DFT results

Calculations on orthorhombic Ba2SO [Pmma, #51] (ordered, space group P2/m, 50% unlike pairs) with HSE06 (remark: doubtful: a label or description may not fit the structure that was computed) yield a total energy with respect to the Pnnm-ordered phase of 4.786 meV/atom.
Calculations on monoclinic AgGe2Te3 [C2/c, #15] (ε_biax = +2% in the (010) plane) with LDA yield a density of electronic states g(E) within roughly 0.4 eV on either side of the Fermi level of 0.466 states/eV per atom.
Calculations on rhombohedral Zn3Hg3CdTe7 [R3m, #160] with HSE06 yield a calculated band-gap energy of 0.76 eV.
Calculations on tetragonal Al2Te3 [I4_1md, #109] with r²SCAN yield a calculated min. direct gap of 2.332 eV. Experimentally, Al2Te3 (hexagonal, P63mc) has a band gap of 2.2 eV.
Calculations on tetragonal Co2NbTaSi4 [P-4m2, #115] (same cell size and shape as TaNbCo2Al4) with GGA-PBEsol yield a density of electronic states g(E) within roughly 0.2 eV on either side of the Fermi level of 0.832 states/eV per atom.
With LAK, we obtain for MgHg7O8 [Cm] an effective mass of electrons of 0.42 m0.
Calculations on tetragonal Al5Cu3NiRh [P4mm, #99] (ε_biax = -1% in the (100) plane) with SevenNet-0 (machine-learned potential) yield a mean atomic volume of 13.2 Å^3/atom.
Calculations on Li4YSc3Te8 [C2/m] with optB88-vdW yield an effective mass of electrons of 0.41 m0.
With HSE06, we obtain for In4Ga3AlAs8 [P-4m2] (+1.5% uniaxial strain along [110]) a calculated band-gap energy of 0.81 eV.
With MACE-MPA-0 (machine-learned potential), we obtain for cubic Co2Ta [Fd-3m, #227] (at a pressure of 6 GPa) a mean atomic volume of 12.5 Å^3/atom. Measurements on Co2Ta (Fd-3m) at ambient pressure find a volume of 12.59 Å³/atom (diffraction).
With PET-OMat-S (machine-learned potential), we obtain for La3Fe2Co6Ni [R-3m] a ΔHf of -0.07 eV/atom.
Calculations on hexagonal WMo2N [P6_3/mmc, #194] with WC yield a density of electronic states g(E) within roughly 0.2 eV on either side of the Fermi level of 0.719 states/eV per atom.